Task: estimate the HSE result for Cu2CdSnS2Se2 (Amm2).
Answer: energy of formation -0.51 eV per atom

Q: What does LDA give for Ca3YTe4 (Cmmm) (remark: doubtful: it includes the strain energy of another functional's geometry)?
A: The energy of formation is -1.62 eV per atom.

Task: estimate the MS2 result for Ti2NbAl5 (I4/mmm) (remark: doubtful: it includes the strain energy of another functional's geometry).
Answer: energy of formation -0.40 eV per atom

Q: What does RPA@r2SCAN give for PtPdCuGa (P4mm)?
A: The energy of formation is -0.48 eV per atom.

Task: estimate the HSE result for CaTiO3 (P4/mbm).
Answer: energy of formation -3.30 eV per atom
Experiment gives CaTiO3 (Pnma) a formation enthalpy of -1660.6 kJ/mol (298 K).

Task: estimate the r²SCAN result for TaCo4Au (F-43m) (remark: doubtful).
Answer: energy of formation -0.06 eV per atom

Q: What does HSE give for Ba8Cu3Au3Zn2 (P1) (remark: doubtful: it includes the strain energy of another functional's geometry)?
A: The energy of formation is -0.31 eV per atom.

Q: What does GGA-PBEsol give for scandium monoantimonide (ScSb) (Pm-3m)?
A: The energy of formation is -0.67 eV per atom.
As measured, ScSb (Fm-3m) has a formation enthalpy of -224 kJ/mol (298 K, direct synthesis calorimetry).

Q: What does RPA@PBEsol give for MnFeSn2 (P4/mmm) (remark: not the ground state; doubtful: it includes the strain energy of another functional's geometry)?
A: The energy of formation is 0.26 eV per atom.

Task: estimate the AM05 result for ScZr4TiGe4 (P4/m).
Answer: energy of formation -0.86 eV per atom

Task: estimate the PET-OMAD-S (machine-learned potential) result for Hg3Se2Te (P31m).
Answer: energy of formation -0.17 eV per atom

Task: estimate the GGA-PBEsol result for CuPt-ordered In2AsSb (R3m).
Answer: energy of formation -0.11 eV per atom